Simulation summary

Formula & Space group & Case & Method & Remark & Volume [Å³/atom] & experiment \\
\hline
quaternary Heusler SnNiCoMn & F$\bar{4}$3m & +0.5% biaxial strain in the (001) plane & AM05 & - & 13.1 & - \\
BeTe & P42/mnm & -1% uniaxial strain along [110] & r2SCAN & - & 23.7 & - \\
orthorhombic AuY & Cmcm & - & vdW-DF-cx & - & 23.1 & AuY (Pm-3m): volume 22.54 Å³/atom (diffraction) \\
monoclinic silica & Cc & +0.8% biaxial strain in the (010) plane & MACE-MPA-0 (machine-learned potential) & - & 16.1 & unstrained SiO2 (Cc): volume 14.74 Å³/atom (diffraction) \\
WTiSiGe3 & C2 & - & GAM & doubtful: it relaxed to a cell whose proportions differ from the given one's by over 8% & 14.2 & - \\
tetragonal ordered Ta$_{0.5}$Nb$_{0.5}$Ni & P4/mmm & - & PET-OMAD-S (machine-learned potential) & - & 13.9 & - \\
trigonal Mo$_6$N & P$\bar{3}$1m & - & r2SCAN-L & - & 14.5 & - \\
Mg2Mo3O8 & P63mc & - & vdW-DF3-opt2 & doubtful: the cells may differ in a second way, such as a distortion that only some of them made, so their differences needn't come from the stated change & 11.5 & volume 10.93 Å³/atom (293 K, diffraction) \\